V2Mn2O5F7 (space group C2)
functional: r²SCAN
maximum site-projected spin moment: 3.410 μ_B

pyrochlore Lu2V2O7
functional: r²SCAN
maximum site-projected spin moment: 1.020 μ_B
experiment: ordered moment = 0.95 μB (powder, for V, 5 K, SQUID saturation moment per V)

AgCrS2 (space group R3m), -2% uniaxial strain along [0001]
functional: r²SCAN+rVV10
maximum site-projected spin moment: 3.045 μ_B
experiment: AgCrS2 (R3m): ordered moment = 2.66 μB (for Cr, at 1.5 K, by neutron diffraction, on a powder)

ordered K0.5Na0.5CrSe2 (space group C2/m, no. 12), ferromagnetic (100) planes stacked antiferromagnetically
functional: optB86b-vdW+U
maximum site-projected spin moment: 3.356 μ_B